[HSE06+D3(BJ)] C6H2F4 (space group #14), at 2 GPa: calculated smallest direct gap = 5.310 eV
[DFT-HSE06] Pb2Hg4SSe5 (space group #156): calculated smallest direct gap = 0.597 eV, median energy of the optical transitions = 4.088 eV
[DFT (LDA)] Pb2I3Br (space group P-3m1), on the lattice of Ba2I3Br: calculated smallest direct gap = 1.077 eV
[DFT-PBEsol] Li3AuCl4 (space group #160): calculated smallest direct gap = 1.597 eV
[DFT-HSE06] PbAg2GeO4 (space group #23): calculated smallest direct gap = 2.581 eV
[HSE06+D3] TeAsI (space group #12): calculated smallest direct gap = 1.338 eV, shear modulus (Hill average) = 5.90 GPa, Young's modulus (Hill average) = 15.75 GPa, energy relative to the P3m1 structure = -2.31 meV/atom, Poisson's ratio (Hill average) = 0.336
[TPSSh] K3SbO4 (space group P-43n), -1.5% biaxial strain in the (001) plane: calculated smallest direct gap = 4.122 eV
[TM] CS2 (space group Cmce), at 0.5 GPa: calculated smallest direct gap = 2.887 eV
[DFT-HSE06] Be8CoIrAl2 (space group P-4m2), +1% uniaxial strain along [100] (remark: doubtful: the k-points may have missed a band edge, or a crossing of bands): calculated smallest direct gap = 0.925 eV
[DFT (LDA)] KCuF6 (space group #148): calculated smallest direct gap = 0.598 eV
[DFT (LDA)] C2H6Zn (space group #14), at the lattice parameters of C2H6Cd: calculated smallest direct gap = 4.219 eV
[M08-SO] C2H3AuClN (space group P21/m), at 1 GPa: calculated smallest direct gap = 6.858 eV
[DFT (LDA)] Ba3MoO6 (space group #12): calculated smallest direct gap = 2.364 eV
[TASK] AgLi2AcBi2 (space group #164), at the lattice parameters of NaLi2AcBi2: calculated smallest direct gap = 1.172 eV
[PBE0] CuBiO2 (space group P21/m), -2.25% biaxial strain in the (001) plane: calculated smallest direct gap = 2.873 eV
[DFT-PBEsol] K2Cu2STe (space group Amm2): calculated smallest direct gap = 1.356 eV
[r²SCAN+D3(BJ)] Ba2In2O5 (space group Ima2), +1% uniaxial strain along [010]: calculated smallest direct gap = 1.403 eV [observed: Ba2In2O5 (Ima2): optical gap 2.94 eV (at an unstated temperature, by diffuse reflectance spectroscopy, on a polycrystal)]
[DFT-HSE06] ZnHfO3 (space group #148): calculated smallest direct gap = 5.856 eV
[r²SCAN+rVV10] AgGa2PSe2 (space group #119): calculated smallest direct gap = 0.700 eV
[DFT-r2SCAN] Mg4Se2STe (space group I-42m): calculated smallest direct gap = 3.088 eV
[DFT-r2SCAN] ZnMoN2 (space group P63mc) (remark: doubtful: the gap is so narrow that the bands may be crossed or inverted): calculated smallest direct gap = 1.459 eV
[DFT-HSE06] PdSiS2Te (space group #12), at the lattice parameters of PdGeS2Te: calculated smallest direct gap = 2.232 eV
[PBE0] Ga4B3N7 (space group #160): calculated smallest direct gap = 4.795 eV
[DFT-HSE06] Cs2TlBiCl6 (space group #225): calculated smallest direct gap = 2.885 eV